Computed values

Calculations on the neutral Vac_Ti defect (13-fold site) in orthorhombic Hf1 N1 Ti3 (Pmn21) (30-atom host supercell, chemical potentials taken from the elemental phases) with PET-OMAD-S (machine-learned potential) yield a defect formation enthalpy ΔHf of 2.47 eV. With r2SCAN, we obtain for the neutral Vac_Bi defect in rhombohedral Bi2 Cd1 K4 (R-3m) (28-atom host supercell, chemical potentials taken from the elemental phases) a defect formation enthalpy ΔHf of 2.14 eV. With MACE-MPA-0 (machine-learned potential), we obtain for Sc5Sb3AsS (Imm2) a shear modulus (VRH average) of 41.91 GPa, a Hill Young's modulus EH of 104.3 GPa, a maximum phonon frequency at Γ (simulation cell) of 235.9 cm⁻¹, a mixing enthalpy with respect to Immm Sc5As4S and Immm Sc5Sb4S of 25.45 meV atom⁻¹, an isotropic Poisson ratio (VRH) of 0.244 and a polycrystalline P-wave velocity of 4.974 km/s. Calculations on triclinic As1 Ga2 Sb1 (P1) with PBEsol yield a theoretical E_LUMO − E_HOMO of 0.000 eV. Calculations on the N_O defect (next to 2 Zr) in trigonal Ba3 O9 Ta1 Zr2 (P-3m1) (site fraction 1/18) with r2SCAN yield a density of states within about 0.4 eV of the Fermi energy of 0.150 states/eV per atom. With HSE06+D3, we obtain for monoclinic Se4 Sn1 Zr1 (P21/m) an average interlayer distance d of 6.364 angstrom. Calculations on Ge2TeSSe2 (P21) with rev-vdW-DF2 yield a CBM effective mass of 0.44 m_e. With r2SCAN, we obtain for rhombohedral Bi3 K1 Mg3 Zn1 (R3m) a density of states within about 0.4 eV of the Fermi energy of 0.096 states/eV per atom. Calculations on tetragonal Co3 Fe2 Ir1 Ti6 (I4mm) with PBEsol yield a formation enthalpy of -0.51 eV per atom. With r2SCANh, we obtain for the Sb_As defect (8-fold site) in tetragonal As5 Nb4 Rh5 (I-4) (site fraction 1/15) a theoretical largest gap near EF of 1.554 eV and a theoretical E_LUMO − E_HOMO of 1.554 eV. With HSE06, we obtain for a (110) film of Cl6 Cs2 Mn1 Tl1 (slab thickness of about 8 Å, indexed in the ordered cell, Cl atoms nearest the surface replaced with F) an ionisation energy of 6.25 eV. Calculations on orthorhombic Ge1 Rh5 Sc6 (Immm) with PET-MAD-S 1.6 (machine-learned potential) yield a shear modulus (VRH average) of 50.85 GPa, a Hill Young's modulus EH of 135.0 GPa, an isotropic Poisson ratio (VRH) of 0.327, a polycrystalline P-wave velocity of 5.309 km/s, a polycrystalline transverse sound velocity of 2.690 km/s and a ΘD (elastic) of 350.0 K. Calculations on CsRbMgFeH6 (P3m1) with AM05 yield a shear modulus (VRH average) of 13.30 GPa, a Hill Young's modulus EH of 33.22 GPa, a maximum phonon frequency at Γ (simulation cell) of 1627 cm⁻¹, an isotropic Poisson ratio (VRH) of 0.249, a polycrystalline P-wave velocity of 3.530 km/s and a polycrystalline transverse sound velocity of 2.041 km/s. Calculations on a neutral Ru vacancy (14-fold site) in VRu3Si2 (P4/mmm) (24-atom cell, from the pure elements) with HSE06 (remark: doubtful: it includes the strain energy of another functional's geometry) yield a defect formation enthalpy ΔHf of 2.83 eV. With HISS, we obtain for tetragonal Al6 Cu3 Ni2 Pt1 (P4mm) a density of states within about 0.4 eV of the Fermi energy of 0.180 states/eV per atom. Calculations on tetragonal Au3 Ni1 (P4/mmm) with PBEsol+SOC yield a density of states within about 0.2 eV of the Fermi energy of 0.551 states/eV per atom. With PBEsol, we obtain for the (001) surface of Hf2N (Pnnm) (6.4 Å film) a density of states within about 0.2 eV of the Fermi energy of 0.844 states/eV per atom. Calculations on the (100) facet of monoclinic Ag1 Al1 Sr2 (P21/m) (11.9 Å thick film) with r2SCAN+D3(BJ)-ATM yield a vacuum work function of 2.83 eV. With LDA, we obtain for the (001) surface of ZrCoGe (Pnma) (7.1 Å film) (remark: doubtful: it includes the strain energy of another functional's geometry) an E_surf of 2.72 J m-2. With LDA, we obtain for Sb7As (Fmm2) (remark: doubtful) a density of states within about 0.4 eV of the Fermi energy of 0.191 states/eV per atom. With PBEsol, we obtain for orthorhombic Ba3 Ge2 Si2 (Immm) a density of states within about 0.4 eV of the Fermi energy of 0.561 states/eV per atom. Calculations on the Sn_Pb defect (next to 5 S and 1 Se) in tetragonal Pb3 S2 Se1 (P4/mmm) (site fraction 1/12) with PET-OMAD-S (machine-learned potential) yield a ΔE_sub of 0.17 eV. Calculations on tetragonal Lu1 Ni2 Ru4 Y5 (I4/mmm) with PBEsol yield a formation enthalpy of -0.33 eV per atom. As measured, Zn3Ta2O8 (C2/c) has a band gap of 4.5 eV (powder, UV-Vis diffuse reflectance). With HSEsol+SOC, we obtain for Zn3Ta2O8 (C2/c) a theoretical largest gap near EF of 5.353 eV and a theoretical E_LUMO − E_HOMO of 5.353 eV. Calculations on Bi substituting for Te (next to 2 Hf and 1 Zr) in a sheet of HfZrS2Te2 (25% Bi) with optB88-vdW yield a vacuum work function of 5.31 eV. With r2SCAN, we obtain for the (010) facet of orthorhombic C2 O1 Zr6 (Pnnm) (5.6 Å thick film) an average nearest-neighbor distance ⟨dNN⟩ of 2.206 angstrom, a film thickness t from the outermost nuclear positions of 4.328 angstrom and a shortest interatomic distance d_min of 2.141 angstrom. With LDA, we obtain for tetragonal Br2 K2 O1 Rb2 (I4/mmm) (remark: without LO-TO splitting) an ω_max(Γ) of 304 cm⁻¹. Calculations on the neutral Ac_i defect in trigonal Ac1 Hg1 I1 O6 (P312) (27-atom supercell) with BLYP (remark: doubtful) yield a theoretical largest gap near EF of 0.928 eV. Calculations on the neutral Vac_Rh defect in tetragonal La1 Rh1 Sc1 Si2 (I-4m2) (25-atom supercell) with AM05 yield a density of states within about 0.4 eV of the Fermi energy of 0.461 states/eV per atom. With HSE06, we obtain for Ru substituting for Fe in K3NaFe2O8 (P-3m1) (1 in 6) (remark: doubtful) a theoretical largest gap near EF of 2.062 eV. With HSE06, we obtain for the (110) facet of orthorhombic Fe2 O6 Sr1 Zr1 (Pmn21) (8.8 Å thick film) (remark: not the ground state; doubtful: it includes the strain energy of another functional's geometry) an E_surf of 1.55 J m-2. Calculations on CaCdO2 (P4/mmm) with r2SCAN yield a V/N of 14.5 Å³ per atom.